Calculated properties

Rb2H2Te (C2/c), +1.6% biaxial strain in the (100) plane
functional: HSE06 hybrid DFT
calculated band gap: 3.82 eV

I1 Na1 O6 Sr2 (R-3)
functional: DFT (PBEsol)
calculated band gap: 2.74 eV

Al3 As1 Ga1 N3 (P3m1), -1.6% biaxial strain in the (0001) plane
functional: HSE06 hybrid DFT
calculated band gap: 0.00 eV

Pb1 S2 (I4/mcm)
functional: HISS+SOC
calculated band gap: 0.50 eV

N (P-1), at 2 GPa
functional: DSH
calculated band gap: 13.40 eV
measured: N2 (Pa-3): optical gap = 8.5 eV (film, 6 K, VUV absorption)

Ga2 S1 Se2 (Cm)
functional: HSE06 hybrid DFT
calculated band gap: 1.61 eV

Hf2 In1 N1 (R3m)
functional: HSE12s+SOC
calculated band gap: 0.00 eV

Ag1 As1 Cl6 Cs1 (C2), +0.5% uniaxial strain along [001]
functional: HSE06 hybrid DFT
calculated band gap: 0.00 eV

zinc blende SnGe, -1.5% biaxial strain in the (110) plane
functional: DFT (PBEsol)
calculated band gap: 0.00 eV

Au1 O4 Sr2 (I4/mmm)
functional: HSE06 hybrid DFT
calculated band gap: 0.00 eV

Nb1 Ta3 (Immm), at 8 GPa
functional: MS-B86bl
calculated band gap: 0.00 eV

Cs1 F6 Hg1 Na1 (P3m1)
functional: HSE06 hybrid DFT
calculated band gap: 0.00 eV